| Crystal | Symmetry | System | Theory | Remark | Result | expt. |
|---|---|---|---|---|---|---|
| double perovskite MoNiBa2O6 | - | - | GGA-PBEsol | - | mean atomic volume 12.7 Å³/atom | volume 13.03 Å³/atom (diffraction) |
| Ir3W | Pmmn | - | GGA-PBEsol | - | mean atomic volume 14.3 Å³/atom | Ir3W (P63/mmc): volume 14.35 Å³/atom (diffraction) |
| PdSeO3 | - | H_O (3-fold site) in a sheet, site fraction 1/18 | GGA-PBEsol | doubtful | total spin magnetic moment of the cell 0.333 μB; largest atomic spin magnetic moment 0.081 μB | - |
| Pb2CaTe3(010) slab | Immm | 16.0 Å thick | HSE06 | - | calculated band-gap energy 1.60 eV | - |
| Cd3O2Cl2 | P21/c | (001) surface, 8.9 Å film | GGA-PBEsol | - | calculated minimum direct band gap 1.754 eV | - |
| Al4NiCoRu2 | P4/mmm | neutral Va_Ru (site 2 of 2), 32-atom cell, μi = μi(pure element) | r²SCAN | - | E_form 1.69 eV | - |
| ordered GaP0.5Sb0.5 | I-42d | Ge_P, site fraction 1/10 | rev-vdW-DF2 | doubtful: it includes the strain energy of another functional's geometry | substitution energy E_sub 1.05 eV | - |
| Tl2BaS2 | R-3m | Cd_Tl, site fraction 1/14 | HSE06 | - | calculated largest energy gap near the Fermi level 0.850 eV; calculated E_LUMO − E_HOMO 0.696 eV; total spin magnetic moment of the cell 1 μB; largest atomic spin magnetic moment 0.140 μB | - |